{"formula": "CsSrF3", "sg": "Pm-3m", "case": "K substituting for Sr, 1 in 8", "xc": "PBEsol", "calculated widest gap near the Fermi level [eV]": 6.305, "calculated gap between filled and empty levels [eV]": 0.000}
{"formula": "chalcopyrite AgAlS2", "sg": "I-42d", "case": "Ge substituting for S, 1 in 16", "xc": "HSE06", "remark": "doubtful", "calculated widest gap near the Fermi level [eV]": 1.139, "experiment": "undoped AgAlS2 (I-42d): band gap 3.13 eV (single crystal, room-temperature gap)"}